DFT results

formula  space group  system  theory  remark  calculated VBM–CBM gap [eV]  experiment
rhombohedral Au2InSn4  #166  -  HSE  -  0.00  -
monoclinic Mo4Mn5CrNi2  #12  -  HSE  -  0.00  -
Pb2SeTe  Pmn21  on the lattice of Sn2SeTe  HSEsol  -  0.32  unstrained PbSe0.5Te0.5 (alloy, Fm-3m): band gap 0.3 eV (300 K, optical gap)
A15 V3Al  -  +1.5% biaxial (001) strain at constant perpendicular cell length  WC  -  0.00  unstrained V3Al (A15, Pm-3n): band gap 0 eV (a metal, no gap)
trigonal Ca2MnI6  #162  1 GPa  HSE  -  3.93  -
orthorhombic LuScTa2N4O2  #42  -  LC-ωPBE  -  6.83  -
hexagonal diplatinum silicide  #189  +1.12% [0001]/[1-100] shear strain  SCAN+rVV10  -  0.00  -
rhombohedral arsenious oxide  #160  ε_[1-100] = -2%, uniaxial  rev-vdW-DF2  doubtful: it relaxed to a cell whose proportions differ from the given one's by over 8%  2.60  unstrained As2O3 (phase not stated): band gap 4.0 eV (approximate value)
tetragonal CaIrFeP2  #119  -  r2SCAN+SOC  -  0.00  -
cubic Nb15In  #221  +4.5% [001]/[110] shear strain  r²SCAN  -  0.00  -
orthorhombic LaCuAg3Si2  #38  +3% biaxial (001) strain at constant perpendicular cell length  r²SCAN  -  0.00  -
cubic CoPtPdCu  #216  -  HSE  -  0.00  -
rhombohedral zirconium orthogermanate  #166  constrained to the ZrHfO4 lattice  PBE0@PBE  -  2.98  -
rhombohedral Mg4ZnS5  #160  ε_[11-20] = +1.5%, uniaxial  GW (G₀W₀@r2SCAN)  -  4.39  -
TaAgCu  P4/nmm  -1.5% uniaxial strain along [100]  SCAN  -  0.00  -
orthorhombic FeCoPtNi  #47  ε_[010] = +1.5%, uniaxial  vdW-DF  -  0.00  -
Ti2MoPt  P4/mmm  -  HSE  -  0.00  -
enargite-type copper selenophosphate  -  ε_[100] = +2%, uniaxial  HSE  doubtful: the result may owe much to the strain of another method's geometry  1.11  Cu3PSe4 (Pmn21): optical gap 1.4 eV (at room temperature, by diffuse reflectance, on a powder)
monoclinic Ge5Se3Te2  #12  1.5 GPa  r²SCAN  -  0.15  -
orthorhombic SnPSe  #52  -  r2SCAN+rVV10  -  1.42  -
In6N5As  P31m  -0.8% uniaxial strain along [11-20]  HSE  -  0.33  -
tetragonal Rh4NiAl5  #123  constrained to the Co4NiAl5 lattice  r2SCAN+rVV10  -  0.00  -
trigonal HfVS3Te  #156  -  HSE  -  0.00  -
triclinic C18H4Cl4Sb4S4  #2  -  DD-RSH-CAM  doubtful: the cells may differ in a second way, such as a distortion that only some of them made, so their differences needn't come from the stated change  2.17  -
cubic vanadium-gallium  #223  constrained to the Mo3Ga lattice  GGA-PBEsol  -  0.00  unstrained V3Ga (Pm-3n): band gap 0 eV (a metal, no gap)
cubic potassium manganese trichloride  #221  4 GPa  DD-r2SCANH  -  6.99  -
tetragonal Ni12AlSi3  #123  ε_[001] = +4.5%, uniaxial  HSE  -  0.00  -
orthorhombic tin(IV) oxide  #40  -  HSE  -  3.97  SnO2 (P42/mnm): band gap 3.6 eV (n-type)
monoclinic Hg3Pb2S2Te3  #8  -  WC  -  0.56  -
tetragonal Al3PBi2  #123  -  HSE  -  0.00  -
Ti4CdC3  P63/mmc  -  GGA-PBEsol  -  0.00  -
cubic zinc telluride  -  +3.38% [110]/[001] shear strain  DD-PBE0  -  1.71  unstrained ZnTe (cubic, F-43m): band gap 2.2 eV (298 K)